Benchmark for C10H8Cl2O3 (Cc)

Volume. In the lab it is 11.42 Å³/atom (294 K, diffraction). Calculations give 10.58 Å³/atom with r²SCAN+rVV10.